Computed values

We ran GGA-PBEsol on zirconium titanate (P2/c, #13) (under biaxial strain of +2% in the (010) plane, other dimensions fixed) and found that its mean distance to the nearest neighbour is 1.972 Å, its shortest distance from Zr to its first shell of neighbours is 2.075 Å and its longest distance from Zr to its first shell of neighbours is 2.126 Å.
When CsRbAgInI6 (F-43m, #216) is calculated with GGA-PBEsol, the formation energy is -1.03 eV/atom.
We ran rev-vdW-DF2 on WMoTe4 (P-3m1) (+1.6% biaxial strain in the (0001) plane) and found that its hole mass (harmonic mean over directions) is 1.343 m_e and its mean in-plane stress, positive in tension is 2.305 GPa.
We ran PET-OMat-S (machine-learned potential) on MgMnTe2 (P-3m1) (remark: not the ground state) and found that its bulk modulus is 47 GPa.
We ran PBE+D3(BJ) on Pt3SSe5 (P3m1, #156) (under biaxial strain of +3% in the (0001) plane, other dimensions fixed) and found that its mean distance to the nearest neighbour is 2.535 Å, its shortest distance from Pt to its first shell of neighbours is 2.487 Å and its longest distance from Pt to its first shell of neighbours is 2.552 Å.
When ScZnAlC2 (P-4m2, #115) (under an applied pressure of 1.5 GPa) is calculated with GGA-PBEsol, the change in volume is -1.164 %.
We ran LDA on cubic LaAlO3 (Pm-3m) (+3% uniaxial strain along [111]) and found that its volume is 10.7 Å³/atom. Experimentally, unstrained LaAlO3 (Pm-3m) has a volume of 11.08 Å³/atom (diffraction).
When LiGaO2 (R3m) is calculated with PW91, the volume is 11.4 Å³/atom. When LiGaO2 (Pna21) is measured, the volume is 10.75 Å³/atom (diffraction).
When Ni2CuSn (F-43m, #216) (under an applied pressure of 6 GPa) is calculated with GGA-PBEsol, the density of states within about 0.2 eV of the Fermi level is 0.523 states/eV per atom and the mean Fermi velocity is 6.459 10⁵ m/s.
We ran vdW-DF-cx on HfSn3O8 (Pm, #6) (uniaxially strained by -0.8% along [100]) and found that its calculated band gap is 2.09 eV.
When SrAg2ZrSn2 (R3m, #160) (-0.8% biaxial strain parallel to (0001)) is calculated with WC, the density of states within about 0.2 eV of the Fermi level is 0.199 states/eV per atom.
When Li5AgO2S (P4/mmm, #123) (uniaxially strained by +1.5% along [100]) is calculated with optB88-vdW (remark: doubtful), the hole mass (harmonic mean over directions) is 1.199 m_e.
We ran GGA-PBE on Zr3Fe3B (Fd-3m) and found that its lattice constant a is 12.11 Å.
We ran EDIP (force field) on beta-carborundum (+2.4% [001] uniaxial strain, lateral dimensions fixed) and found that its lowest optical phonon at the zone centre (negative if imaginary) is 1058 cm⁻¹.
We ran GGA-PBE on an ultrathin sheet of WMoS2Se2 and found that its lattice constant a is 3.248 Å, its lattice constant b is 5.626 Å, its mean distance to the nearest neighbour is 2.458 Å, its height between the outermost atoms is 3.383 Å, its shortest distance from S to its first shell of neighbours is 2.417 Å and its longest distance from S to its first shell of neighbours is 2.422 Å.
We ran GGA-PBE on rhombohedral potassium metaniobate (R3m, #160) (uniaxially strained by -1.6% along [11-20]) and found that its energy relative to the unstrained cell is 1.038 meV/atom and its uniaxial stress, positive in tension is -1.683 GPa.
When TiVO4 (I-4m2) (on the lattice of TiNbO4) is calculated with r²SCAN, the density of states within about 0.2 eV of the Fermi level is 0.605 states/eV per atom, the spin polarisation near the Fermi level is 100 % and the largest spin moment on one atom is 0.905 μB.
When tin monocarbide (P63mc, #186) (uniaxially strained by +3% along [1-100]) is calculated with GGA-PBEsol, the mean transverse strain is -0.605 %.
We ran GGA-PBE on AlInB2Sb4 (P-4m2) (-1% biaxial strain in the (110) plane) and found that its lattice constant a is 4.067 Å, its lattice constant c is 24.14 Å, its density is 5.413 g/cm³, its mean distance to the nearest neighbour is 2.460 Å, its shortest distance from In to its first shell of neighbours is 2.775 Å and its longest distance from In to its first shell of neighbours is 2.777 Å.
We ran GGA-PBE on HgTe (P3221) (+0.5% biaxial strain in the (0001) plane) (remark: without LO-TO splitting) and found that its highest zone-center phonon frequency is 169 cm-1. When HgTe (zinc blende, F-43m) is measured, the highest zone-centre phonon is 116 cm⁻¹ (film, 1.5 K, resonant Raman scattering).
We ran r²SCAN on W2MoSi6 (C2/m, #12) and found that its shortest distance from Si to its first shell of neighbours is 2.575 Å and its longest distance from Si to its first shell of neighbours is 2.632 Å.
When Sn3SiSe8 (Pmmm, #47) is calculated with r²SCAN, the density of states within about 0.4 eV of the Fermi level is 0.285 states/eV per atom.
We ran GGA-PBE on YCo4Sb2 (P42/mnm, #136) and found that its largest spin moment on one atom is 1.040 μB.
We ran RPBE on Ti3AlN (Pm-3m) (-3% uniaxial strain along [110]) and found that its energy relative to the unstrained cell is 4.894 meV/atom and its uniaxial stress, positive in tension is -4.606 GPa.
We ran LDA on 2H-tungsten(IV) selenide (P63/mmc, #194) and found that its elastic constant C33 is 77.85 GPa, its elastic constant C44 is 26.96 GPa and its Poisson's ratio (Hill average) is 0.197. In experiments on WSe2 (2H, P63/mmc), the C33 is 52.1 GPa (few layers, 300 K, Raman spectroscopy with linear chain analysis) and the C44 is 18.6 GPa (few layers, 300 K, Raman spectroscopy with linear chain analysis).
When ZnGeO2 (C2/m, #12) (under an applied pressure of 3 GPa) is calculated with rev-vdW-DF2, the volume is 11.6 Å³/atom.
We ran GGA-PBE on SmLa (R-3m, #166) (+1.5% [1-100] uniaxial strain, lateral dimensions fixed) and found that its mean distance to the nearest neighbour is 3.732 Å, its shortest distance from Sm to its first shell of neighbours is 3.732 Å and its longest distance from Sm to its first shell of neighbours is 3.775 Å.
We ran vdW-DF2 on CuSbBr4 (P2/m, #10) (remark: doubtful) and found that its hole mass (harmonic mean over directions) is 1.503 m_e.
We ran r²SCAN on KCrP2S7 (C2) and found that its calculated band gap is 2.00 eV.
When InGaNSb (R3m) is calculated with GGA-PBEsol (remark: doubtful), the density of states within about 0.2 eV of the Fermi level is 0.177 states/eV per atom.
We ran r2SCAN+rVV10 on Sn4SSeTe2 (Pm, #6) (cell parameters taken from Pb4SSeTe2) and found that its mean distance to the nearest neighbour is 2.833 Å and its mean distance from the Sn site to its 6 nearest neighbours is 3.169 Å.
When titanium(IV) oxide (P3221, #154) (-0.75% biaxial strain parallel to (0001)) is calculated with GGA-PBEsol, the energy relative to the unstrained cell is 0.562 meV/atom and the mean in-plane stress, positive in tension is -0.505 GPa.